Calculated properties

| crystal | symmetry | case | experiment | functional | remark | result |
|---|---|---|---|---|---|---|
| Mg2HgZn2Se5 | I-4m2 | at 2 GPa | - | DFT-r2SCAN | without LO-TO splitting | ω_max(Γ) 347 1/cm |
| Cu2InGaTe4 | I-4 | - | - | DFT-r2SCAN | - | softest optical mode frequency at q = 0 (negative if unstable) 54.73 1/cm; orientation-averaged phonon thermal conductivity at 300 K 8.176 W m-1 K-1; 300 K lattice thermal conductivity (LTC) transverse to the c axis 8.209 W m-1 K-1; lattice contribution to the c-axis thermal conductivity at 300 K 8.111 W m-1 K-1; average lattice thermal conductivity of the isotopically pure crystal at 300 K 8.301 W m-1 K-1 |
| NiAs-type magnesium telluride | - | +1.5% (0001) biaxial strain, out-of-plane dimension fixed | unstrained MgTe (F-43m): band gap 3.5 eV (quoted in the Experimental column of Table 1) | TPSSh | - | calculated direct band gap 2.468 eV |
| LiYTe2 | P3m1 | - | - | PET-MAD-S 1.6 (machine-learned potential) | - | C44 4.89 GPa; ν (Hill average) 0.321 |
| TiPdTe4 | P-3m1 | at the lattice parameters of PtPdTe4 | - | DFT-PBEsol | - | calculated bandgap 0.00 eV |
| NbPt3 | Pm-3m | +1% biaxial strain in the (001) plane, other dimensions held | - | DFT-r2SCAN | - | D(E) averaged from about 0.2 eV below to about 0.2 eV above EF 1.315 states/eV per atom; mean Fermi speed 2.480 10⁵ m/s; energy difference ΔE with respect to the unstrained lattice 5.615 meV atom⁻¹; half-trace of the in-plane stress tensor (compression negative) 5.485 GPa |
| Zr3Ti3Sn2Si | P-62m | - | - | DFT-PBEsol | - | bulk modulus B0 125 GPa |
| molybdenum monoarsenide | P-6m2 | - | - | DFT-PBEsol | - | mean atomic volume 15.9 Å³/atom |